Computed values

- monoclinic OsPS in P21/c: r2SCAN+rVV10 net magnetic moment μ 0.00 μB per atom
- tetragonal Hg2GeTe4 in I-42m: DFT (PBE) calculated bandgap 0.00 eV; vs experiment: Hg2GeTe4 (I-4): band gap = 0.4 eV (polycrystal, Goldsmid-Sharp estimate from the measured Seebeck maximum)